DFT results

1. Ir$_{5}$Sn$_{7}$ (I4mm): r²SCAN bulk modulus B 156 GPa
2. Sr$_{2}$IrTaO$_{6}$ (P2$_{1}$/c): r²SCAN ΔH$_{f}$ -2.7 eV per atom
3. Rb$_{4}$V$_{2}$O$_{7}$ (C2/m): r²SCAN V/N 19 Å³ per atom
4. TiSnS$_{2}$ (0001) surface (P$\bar{3}$m1): r2SCAN+rVV10 surface energy 0.2 J/m²
5. Mg3SnO2(PO4)2 (P21/c): r2SCAN+rVV10 modulus of rigidity 58 GPa, tensile modulus 149 GPa
6. Ba2BiNbO6 (R-3): r²SCAN ΔH$_{f}$ -2.7 eV per atom
7. MgO (I-43m): r2SCAN0 V/N 9 Å³ per atom; vs experimental value: MgO (Fm-3m): volume 9.34 Å³/atom (diffraction)
8. RbSr$_{5}$Cr$_{8}$P$_{8}$ (Cm): r2SCAN+rVV10 area-normalized exfoliation energy 34.0 meV/Å², exfoliation energy without dispersion correction 24.9 meV/Å²
9. ordered In$_{0.5}$Ga$_{2.5}$O$_{4}$F (C2/m): rev-vdW-DF2 magnetic moment per atom 0.0 μB/atom
10. LuNpO$_{4}$ (R$\bar{3}$m): r²SCAN ΔH$_{f}$ -3.6 eV per atom
11. K$_{2}$W$_{2}$O$_{7}$ (Cmce): HSE theoretical smallest direct gap 5.49 eV
12. SbO$_{2}$(OH)·H$_{2}$O (P2$_{1}$): r2SCAN+rVV10 signed distance to the hull of all other phases (positive above) -4 meV/atom
13. ordered Cs$_{1.5}$K$_{0.5}$LiPO$_{4}$ (P2$_{1}$/m): r²SCAN mass density 3.92 g/cm^3, signed distance to the hull of all other phases (positive above) 5 meV/atom, E$_{coh}$ 4.67 eV per atom
14. Ac3Ta3N8 (P4/mbm): r²SCAN bulk modulus B 193 GPa
15. Ca2MgZnAs2Se (R3m): r²SCAN modulus of rigidity 40 GPa, tensile modulus 97 GPa
16. Sc$_{2}$Nb$_{2}$F$_{13}$ (100) surface (P$\bar{1}$): r²SCAN surface energy 0.7 J/m²
17. MgZnSiO$_{4}$ (201) surface (Pnma): r²SCAN surface energy 1.3 J/m²
18. BaSF (Cmce): r²SCAN V/N 24 Å³ per atom; vs experimental value: BaSF (C2/m): volume 22.68 Å³/atom (293 K, diffraction)
19. Sr$_{2}$Si$_{5}$N$_{8}$ (Pmn2$_{1}$): HSE theoretical energy gap 4.5 eV; vs experimental value: optical gap 4.68 eV (at an unstated temperature, by diffuse reflection, on a powder)
20. HfW$_{2}$C$_{3}$ (P6$_{3}$/mmc): r²SCAN modulus of rigidity 245 GPa, tensile modulus 594 GPa
21. ScZr$_{7}$Al$_{6}$ (11$\bar{2}$2) surface (P$\bar{6}$m2): r²SCAN vacuum work function 3.8 eV
22. Ho$_{5}$Pt$_{4}$ (101) surface (Pnma): r²SCAN surface energy 1.2 J/m²
23. β-KrF$_{2}$: r2SCAN+rVV10 electron density-of-states effective mass 8.34 mₑ, hole density-of-states effective mass 2.41 mₑ, minimum CB to CB+1 separation ΔE$_{min}$ around the CBM 0.00 eV, m*$_{e}$ along the lightest axis 0.85 mₑ, m*$_{e}$ along the heaviest axis 11.7 mₑ, magnitude of the exchange splitting of the conduction band edge 0.00 eV
24. W$_{16}$Mo$_{15}$Ru (Immm): DFT-LDA magnetic moment per atom 0.0 μB/atom